Calculated properties

Calculations on Ga3In2As4Sb (space group Cm) with r²SCAN yield a formation energy from the elements of -0.4 eV atom⁻¹.
With RPA@r2SCAN, we obtain for ScAlB2N4 (space group Pm) a formation energy from the elements of -1.1 eV atom⁻¹.
With r²SCAN, we obtain for HfCu3SeS3 (space group R3m) a formation energy from the elements of -0.7 eV atom⁻¹.
Calculations on HfTiMnCo (space group P4mm) with GGA-PBEsol yield a formation energy from the elements of -0.3 eV atom⁻¹.
With GGA-PBEsol, we obtain for BaMgTe2 (space group R-3m) a formation energy from the elements of -1.2 eV atom⁻¹.
With MS0, we obtain for Li2PbGeS4 (space group I-42m) a formation energy from the elements of -0.9 eV atom⁻¹.
Calculations on LiLuOS (space group P4/nmm) with GGA-PBEsol yield a formation energy from the elements of -2.4 eV atom⁻¹.
With rSCAN, we obtain for RuSn4P4 (space group P1) (remark: doubtful: it includes the strain energy of another functional's geometry) a formation energy from the elements of -0.2 eV atom⁻¹.
Calculations on Fe5Ge (space group P-3m1) with optPBE-vdW yield a formation energy from the elements of -0.1 eV atom⁻¹.
Calculations on MgCu2SbS4 (space group I-42m) with vdW-DF3-opt1 yield a formation energy from the elements of -0.6 eV atom⁻¹.
Calculations on ZrNi2Cu3 (space group P6/mmm) with HSE (remark: doubtful: it includes the strain energy of another functional's geometry) yield a formation energy from the elements of -0.1 eV atom⁻¹.
In experiments on IrGe (Pnma), the formation enthalpy is -66.2 kJ/mol (by direct synthesis calorimetry). Calculations on IrGe (space group P213) with rMS-RPBEl yield a formation energy from the elements of -0.2 eV atom⁻¹.
Calculations on Ni9CuAg2 (space group C2/m) with GGA-PBEsol (remark: doubtful: it relaxed to a cell whose proportions differ from the given one's by over 8%) yield a formation energy from the elements of 0.1 eV atom⁻¹.
With r²SCAN, we obtain for Y2ScGaN4 (space group R3m) a formation energy from the elements of -1.5 eV atom⁻¹.
Calculations on ZnCrP2O7 (space group P1) with GGA-PBEsol yield a formation energy from the elements of -2.0 eV atom⁻¹.
With SCAN, we obtain for LiHfRhSn (space group F-43m) a formation energy from the elements of -0.9 eV atom⁻¹.
With r²SCAN, we obtain for MgS2 (space group Pa-3) a formation energy from the elements of -1.1 eV atom⁻¹.
With r2SCAN+rVV10, we obtain for Ba3Ga4O9 (space group R-3m) a formation energy from the elements of -2.4 eV atom⁻¹.
With SevenNet-l3i5 (machine-learned potential), we obtain for Ca3SeSi3 (space group Cmmm) a formation energy from the elements of -0.4 eV atom⁻¹.
Calculations on In3GaAs4 (space group R3m) with r²SCAN yield a formation energy from the elements of -0.4 eV atom⁻¹.
With DFT-LDA, we obtain for WS3 (space group P4/ncc) (remark: doubtful: it includes the strain energy of another functional's geometry) a formation energy from the elements of -0.4 eV atom⁻¹.
With RPA@PBEsol, we obtain for CrVCoSi (space group F-43m) (remark: doubtful: it includes the strain energy of another functional's geometry) a formation energy from the elements of -0.3 eV atom⁻¹.
With rSCAN, we obtain for SrZnAg (space group P-6m2) (remark: doubtful: it includes the strain energy of another functional's geometry) a formation energy from the elements of -0.3 eV atom⁻¹.
With GGA-PBEsol, we obtain for Cs6AgAu3I2 (space group I4mm) a formation energy from the elements of -0.6 eV atom⁻¹.